Simulation summary

optB88-vdW run on lead bromide (PbBr2), 2D slab, two monolayers in the same orientation, bromine above bromine finished: binding energy of the two layers = 0.141 J/m²
r2SCAN run on ThPS in P4/nmm finished: lattice constant a = 3.973 Å, lattice constant c = 8.220 Å, density = 7.553 g/cm³, mean distance to the nearest neighbour = 2.891 Å, mean distance from S to its 5 nearest neighbours = 2.947 Å [measured: a = 3.986, c = 8.178 Å (295 K, X-ray diffraction)]
PBE run on PbSb2Te4, 2D slab, parallel bilayer, Te-on-Sb stacking finished: computed band gap = 0.5 eV
r2SCAN+D3(BJ)-ATM run on hexagonal LuSc in P-6m2 finished: volume = 27 Å³ per atom
r2SCAN run on tantalum disulfide (TaS2), 2D slab, bilayer, 180° twist, S on top of S finished: work function = 5.2 eV
MACE-MPA-0 (machine-learned potential) run on AgCu2Sn in Pmm2 finished: formation energy = 0.1 eV per atom
WC run on tetragonal AlNiRuTi in P4mm finished: volume = 13 Å³ per atom
rev-vdW-DF2 run on tungsten disulfide (WS2), 2D slab, bilayer, 0° twist, S at the hollow site finished: computed smallest direct gap = 1.823 eV
PET-OMat-S (machine-learned potential) run on trigonal AlGaIn4Sb6 in P3m1, (1,1) superlattice finished: shear modulus (Hill average) = 18.48 GPa, Young's modulus (Hill average) = 47.62 GPa, elastic constant C11 = 64.94 GPa, elastic constant C12 = 25.60 GPa, elastic constant C13 = 20.35 GPa, elastic constant C33 = 75.31 GPa
RPBE run on trigonal AlAsBN in P3m1 finished: mean electron effective mass = 0.26 electron masses
PET-MAD-S 1.6 (machine-learned potential) run on trigonal N3NbTiZr in P3m1 finished: formation energy = -1.7 eV per atom
PBE run on FeMo in P4/mmm, 3 + 3 superlattice finished: volume = 14 Å³ per atom
optB86b-vdW run on molybdenum disulfide (MoS2), 2D slab, two monolayers in the same orientation, sulfur above sulfur finished: ionization potential = 5.9 eV
PBE+D3(BJ) run on GaInTe2, 2D slab, two monolayers stacked with a 180° twist, tellurium over hollow sites (remark: doubtful) finished: ionization potential = 5.0 eV
rSCAN run on SeTeW, 2D slab, two monolayers stacked with a 180° twist, tellurium over hollow sites (remark: doubtful) finished: ionization potential = 5.5 eV
PBEsol run on Fe2TeSeS2 in Pm, 1 + 1 superlattice (remark: doubtful: the gap is so narrow that the bands may be inverted) finished: mean electron effective mass = 1.65 electron masses